DFT results

orthorhombic Ta<sub>3</sub>N<sub>5</sub> by PET-OMAD-S+D3(BJ) (machine-learned potential) => formation energy from the elements -1.18 eV atom⁻¹ [experimental value: formation enthalpy = -849.8 kJ/mol (powder, high-temperature oxide melt drop solution calorimetry)]
HfScW<sub>2</sub>Mo<sub>2</sub> [Imm2, #44] by DFT (r2SCAN) => formation energy from the elements -0.06 eV atom⁻¹
Ti<sub>2</sub>CN [Cmmm, #65] by DFT (PBEsol) => formation energy from the elements -1.44 eV atom⁻¹
MgPbSSe [R3m, #160] by DFT-LDA (remark: doubtful: it includes the strain energy of another functional's geometry) => formation energy from the elements -0.90 eV atom⁻¹
CrNbO4 [I41md] by DFT (PBEsol) => formation energy from the elements -2.43 eV atom⁻¹
Hf<sub>8</sub>AlGe<sub>3</sub> [P422, #89] by PET-OMat-S (machine-learned potential) => formation energy from the elements -0.56 eV atom⁻¹
YTaMo2W2 [Imm2] by DFT (r2SCAN) (remark: doubtful: it includes the strain energy of another functional's geometry) => formation energy from the elements 0.11 eV atom⁻¹
NaScAg<sub>2</sub>AsP [P321, #150] by DFT (PBE) => formation energy from the elements -0.54 eV atom⁻¹
ordered Sn<sub>0.75</sub>Ge<sub>0.25</sub>SSe [P3m1, #156] by PBE+D3(BJ) => formation energy from the elements -0.37 eV atom⁻¹
GeSi<sub>5</sub> [Imm2, #44] by DFT-LDA (remark: doubtful: it includes the strain energy of another functional's geometry) => formation energy from the elements 0.01 eV atom⁻¹
W3Se5S, sheet by DFT (r2SCAN) => formation energy from the elements -0.64 eV atom⁻¹
WMo<sub>2</sub>Si<sub>6</sub> [C222, #21] by DFT (PBE) (remark: doubtful: it includes the strain energy of another functional's geometry) => formation energy from the elements -0.36 eV atom⁻¹